Q: What does PBEsol give for PdCoO2 delafossite (uniaxial strain ε = +1% along [0001])?
A: The mean density of states in a window of roughly ±0.2 eV centred on EF is 0.175 states/eV per atom, the ⟨vF⟩ is 4.937 10⁵ m/s, the unscreened plasma energy averaged over polarisation directions is 3.507 eV, the in-plane Drude plasma frequency is 4.286 eV, the ρ0λ averaged over transport directions is 22.53 10⁻¹⁶ Ω m² and the in-plane ρλ product is 15.11 10⁻¹⁶ Ω m².
Experiment gives unstrained PdCoO2 (R-3m) a plasma energy of 4.13 eV (in the basal plane, Drude-Lorentz fit to infrared conductivity) and a plasma energy of 4.09 eV (single crystal, in the basal plane, Drude fit to the optical conductivity).

Q: What does r2SCAN-L give for rhombohedral Sc3Sb2 in R-3m, no. 166 (at the lattice parameters of Sc3Bi2)?
A: The mean density of states in a window of roughly ±0.2 eV centred on EF is 1.056 states/eV per atom.

Task: estimate the GFN1-xTB (tight binding) result for rhombohedral Al4NP3 in R3m, no. 160.
Answer: average volume per atom 19 Å³ per atom

Q: What does PBEsol give for orthorhombic Ti2SSeTe2 in Imm2, no. 44?
A: The D_calc is 5.311 g cm⁻³, the mean nearest-neighbour distance is 2.520 Å, the unit-cell edge length a is 3.431 Å, the length of lattice vector b is 11.76 Å, the lattice parameter c is 7.160 Å and the average of the 4 shortest interatomic distances from the Ti site is 2.506 Å.

Q: What does SevenNet-0 (machine-learned potential) give for tetragonal Li2HgPbO4 in I-42m, no. 121 (remark: doubtful: it relaxed to a cell whose proportions differ from the given one's by over 8%)?
A: The Voigt–Reuss–Hill shear modulus is 19.75 GPa, the VRH Young's modulus is 52.98 GPa, the C11 is 94.76 GPa, the C12 is 56.77 GPa, the C13 is 50.54 GPa and the C33 is 49.71 GPa.

Task: estimate the HISS result for MgNb2O6 in Amm2.
Answer: compression modulus 63 GPa

Q: What does r2SCAN+rVV10 give for TaTiCN in R3m?
A: The average volume per atom is 10 Å³ per atom.

Q: What does MACE-MPA-0 (machine-learned potential) give for monoclinic KTiO3 in C2/m, no. 12 (remark: without LO-TO splitting)?
A: The ω_max(Γ) is 902 cm^-1.

Task: estimate the PBEsol result for rhombohedral Pt3S8 in R-3, no. 148.
Answer: lowest optical-branch frequency at the BZ center (negative for an imaginary mode) 69.85 cm^-1

Task: estimate the r2SCAN result for RuCu2Al2 in Cm.
Answer: average volume per atom 13 Å³ per atom

Q: What does r2SCAN+SOC give for orthorhombic LaOsSi3 in Fmm2, no. 42?
A: The average volume per atom is 18 Å³ per atom.

Task: estimate the PBEsol result for tetragonal MgSc2CSn in P4/mmm, no. 123.
Answer: ΔHf -0.6 eV atom⁻¹

Q: What does PBEsol give for Cd2GaBiO6 in R3 (on the lattice of Cd2AlBiO6)?
A: The computed band-gap energy is 0.2 eV.

Q: What does HISS give for monoclinic Sr4Se2BrCl3 in Cm, no. 8?
A: The computed band-gap energy is 4.9 eV.

Task: estimate the GW (G₀W₀@r2SCAN) result for rhombohedral Cd2Pb2SeTe3 in R3m, no. 160.
Answer: computed Eg (direct) 1.655 eV

Task: estimate the ωB97X result for monoclinic Ba2Y2O5 in C2/m, no. 12 (uniaxial strain ε = -4.5% along [100]).
Answer: computed Eg (direct) 9.209 eV